Calculated properties

## orthorhombic Zn6MgSc5 (#71)
r²SCAN results
volume: 18 Å³/atom

## monoclinic C6H3KN2O4 (#9)
r²SCAN+rVV10 shifted to the HSE06 gap results
onset of direct absorption at 1 per μm: 4.05 eV
theoretical onset above band gap: 0.18 eV
onset of direct absorption at 10 per μm: 5.16 eV
direct absorption at 589 nm: 0.00 per μm
efficiency of an ideal solar cell 0.5 μm thick by direct absorption: 0.0 %

## monoclinic In3AgSr2 (#8)
r²SCAN results
states at the Fermi level per eV per atom of its element (Sr 4d): 0.52
states at the Fermi level per eV per atom of its element (Ag 4d): 0.055
states at the Fermi level per eV per atom of its element (In 5s): 0.036
states at the Fermi level per eV per atom of its element (In 5p): 0.53

## tetragonal Al2GaCo3 (#123)
r²SCAN results
plasma frequency: 3.77 eV
rms Fermi velocity: 5.58 ×10⁵ m/s
resistivity times mean free path: 21.7 ×10⁻¹⁶ Ω m²
lowest plasma frequency: 3.39 eV
highest plasma frequency: 3.94 eV
resistivity times mean free path along best axis: 19.9 ×10⁻¹⁶ Ω m²

## cubic SnCu4Sr (#216)
r²SCAN results
mean Bader charge (Sr): 1.25 e
mean Bader charge (Cu): -0.23 e
mean Bader charge (Sn): -0.31 e

## C5HN7 (P21/c)
r²SCAN+rVV10 results
volume: 13 Å³/atom
measured: volume = 13.26 Å³/atom (100 K, diffraction)

## BaGaF6 (R-3m)
r²SCAN results
resistivity times mean free path along worst axis: 316 ×10⁻¹⁶ Ω m²
spin polarisation of current: -100 %

## Na2Ag2PaTe4 (C2/m)
r²SCAN+rVV10 results
hole mass (at 3° from a): 48 m_e

## monoclinic NpTh2N5 (#15)
r²SCAN shifted to the HSE06 gap + SOC results
theoretical onset above band gap: 0.00 eV
onset of direct absorption at 10 per μm: 2.45 eV
direct absorption at 589 nm: 9.2 per μm
efficiency of an ideal solar cell 0.5 μm thick by direct absorption: 28.4 %

## rhombohedral InAgRb2Cl6 (#148)
r²SCAN+rVV10 results
electrons per atom (filled shells, In 5p): 1.4
electrons per atom (filled shells, Cl 3p): 5.6
band centre from the valence band top (filled shells, Cl 3p): -2.34 eV

## monoclinic TiLuO3 (#9)
r²SCAN+U shifted to the HSE06 gap results
refractive index at long wavelengths: 2.40
electronic permittivity: 5.76
refractive index at 589 nm: 2.65
birefringence at long wavelengths: 0.354
birefringence at 589 nm: 0.632
onset of direct absorption at 1 per μm: 1.75 eV

## monoclinic BiSbI6 (#5)
r²SCAN + SOC results
valence spin splitting: 15 meV
valence spin splitting coefficient α: 0.23 eV Å
conduction spin splitting: 20 meV
conduction spin splitting coefficient α: 0.16 eV Å

## trigonal AlScTeO6 (#163)
r²SCAN + SOC results
valence spin splitting: 0.00 meV
valence spin splitting coefficient α: 0.00 eV Å
conduction spin splitting: 0.00 meV
conduction spin splitting coefficient α: 0.00 eV Å

## tetragonal NbTaCoO6 (#102)
r²SCAN+U results
density: 6.89 g/cm³

## orthorhombic CrHfB2 (#38)
r²SCAN results
reflectance (450 nm): 49 %
reflectance (550 nm): 48 %
reflectance (633 nm): 55 %
reflectance (650 nm): 56 %

## monoclinic AuRh2Mg8 (#12)
r²SCAN results
elastic constant (C46): 3.7 GPa

## tetragonal Al2CoMn (#139)
r²SCAN results
interband ε2 (0.5 eV): 36
interband ε2 (0.75 eV): 25
interband ε2 (1 eV): 19
interband ε2 (1.25 eV): 21
interband ε2 (1.5 eV): 25
interband ε2 (2 eV): 30

## orthorhombic CsCmSiS4 (#62)
r²SCAN+rVV10 results
electrons per atom (filled shells, Cs 5p): 6.0
band centre from the valence band top (filled shells, Cs 5p): -7.44 eV
electrons per atom (filled shells, Cm 6d): 1.8
electrons per atom (filled shells, Cm 5f): 7.1
band centre from the valence band top (filled shells, Cm 5f): -2.20 eV
electrons per atom (filled shells, Si 3p): 2.2

## PtAgBi (F-43m)
r²SCAN results
wavelength (dip in reflectance): 520 nm
reflectance (dip in reflectance): 39 %

## tetragonal Al3Co2 (#139)
r²SCAN results
remark: metallic, and in good metals electrons carry most of the heat
electronic thermal conductivity by Wiedemann Franz at 300 K (PBEsol): 33 W/(m K)
bulk over shear modulus: 1.60
longitudinal sound speed: 7.39 km/s
transverse sound speed: 4.31 km/s
mean sound speed: 4.79 km/s
Debye temperature: 619 K
minimum lattice thermal conductivity: 1.7 W/(m K)

## MnV2S4 (C2/m)
r²SCAN results
volume: 17 Å³/atom

## triclinic K2ZnCr4O14·2H2O (#2)
r²SCAN results
elastic constant (C44): 14.0 GPa
elastic constant (C55): 13.7 GPa
elastic constant (C66): 20.2 GPa
elastic constant (C14): 3.1 GPa
elastic constant (C15): 4.1 GPa
elastic constant (C16): 0.1 GPa

## monoclinic TlCl3 (thallic chloride) (#12)
r²SCAN+rVV10 shifted to the HSE06 gap results
refractive index at long wavelengths: 1.99
electronic permittivity: 3.95
refractive index at 589 nm: 2.07
birefringence at long wavelengths: 0.020
birefringence at 589 nm: 0.018
Abbe number: 16

## rhombohedral Al4Ir2RhCa (#166)
r²SCAN results
resistivity times mean free path along worst axis: 170 ×10⁻¹⁶ Ω m²